compound & symmetry & system & functional & remark & result & experiment \\
\hline
Al$_{3}$NPAs(11$\bar{2}$0) surface & P3m1, no. 156 & 5.5 Å film & DFT-PBEsol & - & surface energy 0.65 J/m² & - \\
Pb2SnSe3 & P-3m1 & neutral Sn vacancy, 24-atom cell, from the pure elements & DFT-PBE & doubtful: it includes the strain energy of another functional's geometry & formation energy 1.12 eV & - \\
alpha-B(0001) surface & - & 4.2 Å film & DFT-r2SCAN & - & surface energy 3.66 J/m² & - \\
CsRbAgInBr6 & F-43m & - & MACE-MPA-0 (machine-learned potential) & - & volume 35.1 Å³ per atom & - \\
ordered Mg$_{0.25}$Zn$_{0.5}$Hg$_{0.25}$Se & Pmm2, no. 25 & S substitutional on Se (next to 2 Hg and 2 Zn), 1 in 16 & DFT-PBE & - & lattice constant a 4.167 Å; lattice constant b 8.287 Å; lattice constant c 5.976 Å; mean distance from the doped site to its 4 nearest neighbours 2.497 Å; change in volume per atom -0.888 % & - \\
anti-ThCr2Si2-type BiLa$_{2}$O$_{2}$ & - & neutral La-site vacancy, 25-atom cell, from the pure elements & PBE+D3(BJ) & doubtful: it includes the strain energy of another functional's geometry & formation energy 7.87 eV & - \\
ZnMn(110) surface & Pm$\bar{3}$m, no. 221 & 8.3 Å film & DFT-PBEsol & - & magnetic moment 1.55 μB per atom & - \\
pyrite-type CdSe2 & Pa-3 & neutral Se vacancy, 24-atom cell & PBE+D3(BJ) & - & calculated widest gap near the Fermi level 0.701 eV; calculated gap between filled and empty levels 0.701 eV & - \\
ordered In$_{0.25}$Ga$_{0.5}$Al$_{0.25}$P & Amm2, no. 38 & - & DFT-PBE & - & electron effective mass 0.25 electron masses & - \\
RbAsF$_{6}$(11$\bar{2}$0) surface & R$\bar{3}$, no. 148 & 7.6 Å film & DFT-PBEsol & - & electron affinity 4.08 eV & - \\
SnGe$_{2}$O$_{6}$ & C2, no. 5 & - & DFT-PBE & - & static dielectric constant 6.9 & - \\
AlCl3 & - & Ge substituting for Al in a sheet, 25% Ge & DFT-PBE & - & height between the outermost atoms 2.783 Å; mean distance from the doped site to its 6 nearest neighbours 2.493 Å; change in area per atom 3.303 % & - \\
ordered MgSi$_{0.5}$Ge$_{0.5}$O$_{3}$ & R3, no. 146 & - & r2SCAN+rVV10 & - & hole mass (harmonic mean over directions) 2.181 m_e & - \\
wurtzite MgTe & P63mc & (11-20) surface, 9.2 Å film & DFT-r2SCAN & - & electron affinity 2.95 eV & - \\
NbTi$_{4}$N$_{5}$ & Immm, no. 71 & O substitutional on N (site 3 of 3), 10% O & DFT-PBE & - & density of states within about 0.4 eV of the Fermi level 0.438 states/eV per atom & - \\
Cs$_{2}$O(11$\bar{2}$0) surface & R$\bar{3}$m, no. 166 & 4.3 Å film & DFT-r2SCAN & - & electron affinity 0.94 eV & Cs2O (R-3m): electron affinity = 0.6 eV \\
Rb2SnI6 & Fm-3m & - & DFT-PBEsol & doubtful & elastic constant C44 7.77 GPa & - \\
Ga$_{3}$Nb & I4/mmm, no. 139 & - & DFT-PBE & - & volume 16.1 Å³ per atom & volume = 15.65 Å³/atom (293 K, diffraction) \\
4H-SiC & P63mc & (10-10) surface, 8.0 Å film, hydrogen-capped & BLYP & - & electron affinity 1.86 eV & - \\
In2GaAlAs4 & Cm & - & vdW-DF-C09 & - & volume 26.1 Å³ per atom & - \\
CeO$_{2}$(100) surface & I4$_{1}$/amd, no. 141 & 8.5 Å film & DFT (LDA) & - & mean distance to the nearest neighbour 2.127 Å; distance between the film's outermost nuclei 6.510 Å; shortest distance between two atoms 2.028 Å & - \\
Ca$_{4}$Sb$_{2}$Se(11$\bar{2}$0) surface & P$\bar{6}$m2, no. 187 & 12.4 Å film & DFT-PBE & - & electron affinity 2.74 eV & - \\
La2Y2ScAl3O12 & P-4 & - & DFT-PBE & doubtful: it includes the strain energy of another functional's geometry & formation energy -3.27 eV per atom & - \\
NbWVTiO$_{8}$ & Pmmm, no. 47 & - & DFT-PBEsol & - & magnetic moment 0.19 μB per atom & - \\
YSc2AlN4 & Pmmm & S substituting for N (next to 2 Al and 4 Sc), 1 in 16 & DFT (LDA) & - & lattice constant a 3.159 Å; lattice constant b 4.579 Å; lattice constant c 6.305 Å; mean distance from the doped site to its 6 nearest neighbours 2.396 Å; change in volume per atom 2.843 % & - \\
InAs & - & slab cut parallel to the (110) plane, about 9 Å thick & PBE+D3(BJ) & - & electron affinity 4.00 eV & - \\
Ni$_{5}$Pt$_{3}$Si$_{8}$ & Cm, no. 8 & neutral Si-site vacancy (site 2 of 6), 32-atom cell & DFT-r2SCAN & - & density of states within about 0.4 eV of the Fermi level 0.284 states/eV per atom & - \\
ordered In$_{0.5}$Al$_{0.25}$Ga$_{0.25}$Sb & Pm, no. 6 & - & DFT (LDA) & - & highest zone-centre vibration of the computed cell 307.5 cm⁻¹; energy of mixing from InGaSb2 and InAlSb2 in the Pmn21 structure 1.127 meV/atom & - \\
ordered SrZr$_{0.2}$Ti$_{0.8}$O$_{3}$ & R$\bar{3}$m, no. 166 & - & DFT-PBE & - & calculated widest gap near the Fermi level 2.030 eV; calculated gap between filled and empty levels 2.030 eV & SrZr0.2Ti0.8O3 (alloy, Pm-3m): band gap = 3.19 eV (nanostructure, UV-visible absorption onset) \\
BiSbTe$_{3}$ & P2/m, no. 10 & - & PBE+D3(BJ) & - & volume 32.5 Å³ per atom & - \\
Fe$_{4}$SrSb$_{12}$ & Im$\bar{3}$, no. 204 & - & revPBE & - & largest spin moment on one atom 0.678 μB & - \\
Al$_{4}$Ti(11$\bar{2}$0) surface & R$\bar{3}$m, no. 166 & 8.8 Å film & DFT-r2SCAN & - & work function 3.71 eV & - \\